Simulation summary

r2SCAN+rVV10 run on HfNiGa (I4mm) finished: in-plane ρλ product = 8.751 10⁻¹⁶ Ω m², product of resistivity and electron mean free path along the c direction = 11.22 10⁻¹⁶ Ω m²
DFT (PBEsol) run on BeCdGe2As4 (I-4) (remark: doubtful) finished: conduction-band effective mass = 0.20 m_e
WC run on TiGa (Cmcm) finished: electronic DOS in a window of about ±0.2 eV centered on the Fermi energy = 0.754 states/eV per atom, mean carrier speed at the Fermi energy = 3.739 10⁵ m/s
rVV10 run on K2ThI5Br (Cm) (remark: doubtful: the cell and its end members may not have kept one structure) finished: enthalpy of mixing ΔH_mix from the P-31m end members K2ThI6 and K2ThBr6 = 0.697 meV/atom
LDA (VWN) run on Mg3N2 (R-3c), +1% uniaxial strain along [0001], other dimensions held finished: calculated energy band gap = 1.33 eV [experimental value: unstrained Mg3N2 (Ia-3): band gap = 2.8 eV]
DFT (r2SCAN) run on In4PAs2Sb (I-4) finished: mass per unit volume = 5.391 g/cm^3, ⟨dNN⟩ = 2.631 Å, unit cell dimension a = 6.170 Å, unit-cell edge length c = 12.33 Å, mean distance d_avg of the 4 nearest atoms from the In site = 2.673 Å
PET-MAD-S 1.6 (machine-learned potential) run on Sc2Al3 (P4/m) finished: elastic constant C44 = 76.53 GPa, Poisson's ratio (Voigt–Reuss–Hill average) = 0.206, aggregate compressional wave velocity VP = 7.134 km/s, shear sound speed (polycrystalline) = 4.340 km/s, Debye temperature from elastic constants = 537.9 K
DFT (PBEsol) run on NaCuAl2Se4 (I-4) finished: conduction-band effective mass = 0.16 m_e
DFT (r2SCAN) run on Nb5Cr (Cmmm), -3.6% biaxial (010) strain at constant perpendicular cell length (remark: without LO-TO splitting) finished: ω_max(Γ) = 273 cm⁻¹
r2SCAN+SOC run on ZrSe2S6 (C2/m) finished: hole effective mass mh* harmonically averaged over directions = 0.303 m_e
LDA (VWN) run on NiAs-type CrSe (remark: not the ground state) finished: electronic DOS in a window of about ±0.2 eV centered on the Fermi energy = 0.642 states/eV per atom, mean carrier speed at the Fermi energy = 3.346 10⁵ m/s, spin polarisation near the Fermi level = 38.02 %, maximum spin magnetic moment on a single atom = 3.470 Bohr magnetons [experimental value: ordered moment = 2.9 μB (powder, for Cr, in the basal plane, neutron diffraction)]
SevenNet-l3i5 (machine-learned potential) run on Ca2IrPtN2 (Pmmm) finished: mean atomic volume = 16.7 Å³/atom
HSEsol run on CoPt4 (I4/m) finished: net spin moment = 0.80 μB per atom
r2SCAN+SOC run on Ti3HfAl8 (P3m1) finished: electronic DOS in a window of about ±0.4 eV centered on the Fermi energy = 0.409 states/eV per atom
hybrid DFT (HSE06) run on KCa2TaO5 (Immm) finished: min. optical phonon freq. at Γ (imag. as negative) = 95.81 cm⁻¹
hybrid DFT (HSE06) run on Ru2CuAl (P4mm) finished: mean atomic volume = 12.9 Å³/atom
r2SCAN+D3(BJ)-ATM run on ZrTe2S (P21/m) finished: mean atomic volume = 26.9 Å³/atom
DFT (LDA) run on CaMg5As4 (P-3m1), biaxially strained by -3% in the (10-10) plane finished: strain energy Es = 13.32 meV/atom, avg. in-plane stress (+ = tension) = -3.466 GPa
DFT (PBEsol) run on Co5Al4Ge (P4/mmm), +0.5% strain applied along the [001] axis finished: net spin moment = 0.12 μB per atom
r2SCAN+D3(BJ) run on Sc2GeS4 (R-3m), using the Sc2GeSe4 cell parameters finished: ⟨dNN⟩ = 2.466 Å, mean distance d_avg of the 3 nearest atoms from the S site = 2.471 Å
PBEsol0 run on MgCdZnO3 (P3m1) finished: calculated energy band gap = 2.61 eV
DFT (PBEsol) run on MgGdSc2Pt2 (C2/m) finished: unit cell dimension a = 8.101 Å, b-axis lattice constant = 4.686 Å, unit-cell edge length c = 6.326 Å, mass per unit volume = 9.149 g/cm^3, ⟨dNN⟩ = 2.819 Å, mean interatomic distance between gadolinium and its 14 nearest neighbouring atoms = 3.243 Å
DFT (PBEsol) run on InAl3N3As (P3m1) (remark: without LO-TO splitting) finished: ω_max(Γ) = 721 cm⁻¹
hybrid DFT (HSE06) run on Cs2Al2Sb2S (C2/m) finished: calculated minimum direct band gap = 1.566 eV